Calculated properties

HSE06 run on La2Y2Ge2O in I4/mmm, tetragonal, (1 0 0) face, 4.5 Å slab finished: computed band-gap energy = 0.00 eV
HSE06 run on Ti2RhPtCuAgAl2 in I-4, tetragonal finished: computed band-gap energy = 0.00 eV
vdW-DF-cx run on MnPtCuAl in F-43m, cubic, (1 1 0) face, 8.5 Å slab finished: computed band-gap energy = 0.00 eV
r²SCAN run on RhIn2 in P-62m, hexagonal finished: computed band-gap energy = 0.00 eV
HSEsol+SOC run on CsRbBr2F2 in I4mm, tetragonal, (1 0 0) face, 10.4 Å slab finished: computed band-gap energy = 3.28 eV
HSE06 run on calcium pyrovanadate (Ca2V2O7) in C2/m, monoclinic, (1 1 0) face, 16.7 Å slab finished: computed band-gap energy = 4.90 eV [experiment: bulk Ca2V2O7 (P-1): band gap 2.67 eV (powder, UV-visible absorption edge)]
HSE06 run on FeCo3Ni2 in C2/m, monoclinic finished: computed band-gap energy = 0.00 eV
HSE06+D3(BJ) run on Nb5O2 in I4/mmm finished: computed band-gap energy = 0.00 eV
HLE16 run on Cs2TlSb in Imm2, orthorhombic, (1 0 0) face, 9.2 Å slab finished: computed band-gap energy = 0.86 eV
r2SCAN+rVV10 run on Rh6CoPt2 in C2/m, (100) surface, 21.6 Å film finished: computed band-gap energy = 0.00 eV
HSE03 run on HfPt2S3Se3 in Cm, monoclinic, 2D sheet, 2-layer stack finished: computed band-gap energy = 1.05 eV
GGA-PBEsol run on VNi2Ga in Fm-3m, cubic finished: computed band-gap energy = 0.00 eV
HSE12s run on Ti2CrIr in P4/mmm, tetragonal finished: computed band-gap energy = 0.00 eV
r²SCAN run on AgLiCdSiS4 in I-4 finished: computed band-gap energy = 2.16 eV
HSE06 run on La2Ni2Ag in P4/mbm, tetragonal finished: computed band-gap energy = 0.00 eV
GGA-PBEsol run on BaAl3GaO7 in P63, hexagonal finished: computed band-gap energy = 4.35 eV
HSE06 run on chromous bromide (CrBr2) in P42/mnm, tetragonal, (0 0 1) face, 7.5 Å slab finished: computed band-gap energy = 1.93 eV
SG4 run on Sb6TeSe3 in Pm, monoclinic finished: computed band-gap energy = 0.00 eV
LDA run on Cs2BiF6 in P-3m1, trigonal, (10-10) face, 22.4 Å slab finished: computed band-gap energy = 0.00 eV
AM05 run on Bi2OS2 in Cmc21, orthorhombic finished: computed band-gap energy = 1.36 eV [experiment: Bi2OS2 (tetragonal layered, CeOBiS2 type, P4/nmm): band gap 0.99 eV (powder, diffuse reflectance)]
r²SCAN run on CrCo3S4 in P-43m, cubic finished: computed band-gap energy = 0.00 eV
HSE06 run on LaScCu4 in P6/mmm, hexagonal, (10-10) face, 3.7 Å slab finished: computed band-gap energy = 0.00 eV
HSE06 run on YAuCuSi2, (100) film, about 10 Å thick finished: computed band-gap energy = 0.00 eV
r²SCAN run on InSn2Te3 in P-3m1 finished: computed band-gap energy = 0.00 eV